Simulation summary

ordered GaP0.5Sb0.5 in No. 26 | TM (remark: doubtful: the cell isn't fully relaxed) | atomic volume 24 Å³/atom
AgAlS2 (silver aluminum sulfide) in No. 160 | r2SCAN | atomic volume 18 Å³/atom [experiment: AgAlS2 (P3m1): volume 18.14 Å³/atom (diffraction)]
SrNiAuZn2 intermetallic in No. 63 | BLYP | atomic volume 21 Å³/atom
In2PtAg in P4/mmm | r2SCAN | atomic volume 19 Å³/atom
Ti2CN in No. 51 | r2SCAN | atomic volume 10 Å³/atom
ordered In3AsSe1.5S0.5 in No. 5 | r2SCAN | atomic volume 24 Å³/atom
ordered Mg0.5Zn0.5O in No. 115, -4.5% biaxial strain in the (001) plane | r2SCAN | atomic volume 11 Å³/atom
ordered Si0.625Ge0.375 in No. 1 | HISS+SOC | atomic volume 19 Å³/atom
Ta3Pt4Cu intermetallic in No. 47 | HSE06 | atomic volume 16 Å³/atom
MgAl2SnO6 in R3, +1.5% biaxial strain in the (0001) plane | MACE-MPA-0 (machine-learned potential) | atomic volume 10 Å³/atom
HgO in P3221 | r2SCAN+D4 | atomic volume 16 Å³/atom [experiment: HgO (Imm2): volume 16.13 Å³/atom (diffraction)]
ordered Ge0.25Sn0.75O2 in No. 47 | PET-OMAD-S (machine-learned potential) | atomic volume 12 Å³/atom
TiIrPtCo intermetallic in No. 47 | optB88-vdW | atomic volume 14 Å³/atom
zincblende Si0.5Ge0.5, +3.6% uniaxial strain along [001] | MS2 | atomic volume 22 Å³/atom
MgCd2WO6 (magnesium cadmium tungsten oxide) in No. 146 | PBEsol | atomic volume 12 Å³/atom
stannite Cu2HgSiTe4 | PET-OMAD-S (machine-learned potential) | atomic volume 28 Å³/atom
ZnHfN2 (zinc hafnium nitride) in No. 122 | PBEsol | atomic volume 13 Å³/atom
LaNaOSe in No. 129 | r2SCAN+D3(BJ) | atomic volume 21 Å³/atom
PbS (lead sulfide) in No. 216 | N12-SX | atomic volume 36 Å³/atom [experiment: PbS (Fm-3m): volume 26.15 Å³/atom (diffraction)]
Zn2GaPN4 in No. 82, +2% biaxial strain in the (001) plane | PET-MAD-S 1.6 (machine-learned potential) | atomic volume 11 Å³/atom
Na2PbGeSe4 in No. 8, +1.5% biaxial strain in the (010) plane | r2SCAN | atomic volume 26 Å³/atom
In5N2P2As in No. 44 | PET-OMat-S+D3(BJ) (machine-learned potential) | atomic volume 22 Å³/atom
N2S3O2 in No. 15, at 8 GPa | r2SCAN+D3(BJ) | atomic volume 13 Å³/atom
ordered Sr0.75Ca0.25O in No. 221 | mBEEF | atomic volume 17 Å³/atom